DFT results

Formula  Space group  Case  measured  Functional  Remark  Result
Ga2SeS  P3m1  -  -  PBE+D3(BJ)  -  unit-cell parameter a 3.694 Å; lattice constant c 15.62 Å; crystal density 4.505 g cm⁻³; mean nearest-neighbor separation 2.418 Å; shortest S–neighbor distance in the first coordination shell 2.382 Å; maximum distance from S to its first-shell neighbors 2.382 Å
MoNb7N8  P2/m  -  -  LDA  -  calculated band-gap energy 0.00 eV
Al9 Ir2  P21/c  -  volume = 16.23 Å³/atom (diffraction)  PBE  -  volume 16.4 Å^3/atom
K1 La1 Nb2 O6  P4/mmm  -  -  PBE  -  bulk elastic modulus 178 GPa
MgZnTe2  P3m1  +4.5% biaxial strain in the (11-20) plane  -  LAK  -  volume 34.4 Å^3/atom
TiPS3  R-3  -  -  LDA  -  D(E) averaged from about 0.2 eV below to about 0.2 eV above EF 0.548 states/eV per atom; spin polarization P close to the Fermi level 10.91 %; maximum local spin moment 0.349 Bohr magnetons
Cr3 N7 Ti4  C2/m  -  -  SevenNet-l3i5 (machine-learned potential)  without LO-TO splitting  highest-frequency Γ mode without LO–TO splitting 521 cm-1
arsenic(III) telluride  C2/m  under uniaxial strain of +1.6% in the [100] direction, other dimensions fixed  unstrained As2Te3 (alpha, monoclinic, C2/m): highest zone-centre phonon = 200 cm⁻¹ (powder, 300 K, Raman spectroscopy)  PBE+D3(BJ)  without LO-TO splitting  highest-frequency Γ mode without LO–TO splitting 192 cm-1
Mg2 Pb3 Se5  I4/mmm  +1.6% [100] uniaxial strain  -  optB88-vdW  -  hole conductivity effective mass (directional harmonic mean) 0.216 m0
Bi1 Ga2 P1  R3m  -2% [0001] uniaxial strain  -  PBE  -  unit-cell parameter a 4.230 Å; lattice constant c 20.57 Å; crystal density 5.930 g cm⁻³; mean nearest-neighbor separation 2.481 Å; shortest Ga–neighbor distance in the first coordination shell 2.360 Å; maximum distance from Ga to its first-shell neighbors 2.759 Å
tantalum(V) oxide  Cmmm  +2% biaxial strain in (100), no Poisson relaxation  -  PBEsol  doubtful  hole conductivity effective mass (directional harmonic mean) 2.291 m0
Pd1 S3 Se3 Ta2  -  2D sheet, in-plane uniaxial ε = +4.8%, ⊥ shortest lattice translation  -  PBEsol  -  D(E) averaged from about 0.2 eV below to about 0.2 eV above EF 0.121 states/eV per atom
fluorite-type lutetium dihydride  -  (001)-plane biaxial strain: -3%  -  PET-OMat-S (machine-learned potential)  -  lowest zone-center optical phonon frequency (negative if imaginary) 1022 cm-1
WSSe  P-3m1  -  WSSe (alloy, P63/mmc): optical gap = 1.77 eV (1 layer, micro-photoluminescence peak)  GW (G₀W₀@PBE)  doubtful  calculated Eg^dir 2.175 eV
10H-zinc(II) sulfide  -  pressurized to 4.5 GPa  ZnS (phase not stated) at ambient pressure: electron mass = 0.28 m_e (at Γ)  PBEsol+D3(BJ)  -  conduction-band effective mass 0.18 m0
Mo1 Te4 W1  -  2D sheet  -  r2SCAN  -  ionization potential 4.96 eV
GaB3As4  P3m1  -  -  PBE+rVV10L  doubtful: it includes the strain energy of another functional's geometry  formation energy 0.09 eV per atom
galena (lead sulphide)  Fm-3m  rock-salt (B1) input geometry  formation enthalpy = -100.4 kJ/mol (298 K)  PBE  -  formation energy -0.64 eV per atom
C1 Nb1 Ta1  P3m1  (11-20)-plane biaxial strain: +3%  -  r2SCAN  -  density of states at the Fermi level 0.216 states/eV per atom
Co5 Ti3  Im-3m  -  -  SevenNet-l3i5 (machine-learned potential)  -  Voigt–Reuss–Hill shear modulus 39.00 GPa; E_Hill 108.5 GPa; c11 190.5 GPa; c12 152.8 GPa; c44 63.20 GPa; Hill-averaged Poisson ratio 0.391
Ba1 Ca1 O8 W2  I-4  -  -  PET-MAD-S 1.6 (machine-learned potential)  -  Voigt–Reuss–Hill shear modulus 29.69 GPa; E_Hill 78.61 GPa; c11 120.2 GPa; c12 62.79 GPa; c13 51.02 GPa; c33 104.0 GPa
Cr1 O6 W1  P21/m  (001)-plane biaxial strain: +3%  -  LDA  -  calculated Eg^dir 1.516 eV
Co1 Cu1 La1 Si2  I-4m2  -  -  PBE  -  D(E) averaged from about 0.2 eV below to about 0.2 eV above EF 0.694 states/eV per atom; spin polarization P close to the Fermi level -26.80 %; maximum local spin moment 0.595 Bohr magnetons
Ge3 Pb1  P-4m2  in the SnGe3 lattice  -  LAK  doubtful  D(E) averaged from about 0.2 eV below to about 0.2 eV above EF 0.059 states/eV per atom
Ge4 Ni3 Pd1  Pm  -  -  optB86b-vdW  -  D(E) averaged from about 0.2 eV below to about 0.2 eV above EF 0.287 states/eV per atom
Hf2GeSiO8  I-4  +2.4% biaxial strain in the (110) plane, other dimensions held  -  PBEsol  -  average in-plane normal stress (+ tensile, − compressive) 11.57 GPa
Au1 Sn2  I4/mmm  (001)-plane biaxial strain: -2.4%  -  PBE  doubtful: the k-mesh, or the interpolation on it, may be too coarse  D(E) averaged from about 0.2 eV below to about 0.2 eV above EF 0.359 states/eV per atom; ⟨vF⟩ 9.318 10⁵ m/s
zinc-blende CdTe  F-43m  +1.5% biaxial strain in the (001) plane, other dimensions held  -  Stillinger-Weber (force field)  -  ΔE vs. the undeformed cell 3.037 meV per atom; average in-plane normal stress (+ tensile, − compressive) 0.917 GPa
Mo1 S4 Zr1  Cm  in the TiMoS4 lattice  -  optB88-vdW  -  D(E) averaged from about 0.2 eV below to about 0.2 eV above EF 0.544 states/eV per atom
Nb1 O6 Pb2 Ru1  P4/mcc  -  -  LDA  -  maximum local spin moment 0.373 Bohr magnetons
Al1 C2 Ga1 Ti6  P4/mmm  -  -  r2SCAN  -  volume 14.4 Å^3/atom
Pb2SnS2Se  Imm2  +2% uniaxial strain along [100]  -  PET-MAD-S 1.6 (machine-learned potential)  -  volume 27.2 Å^3/atom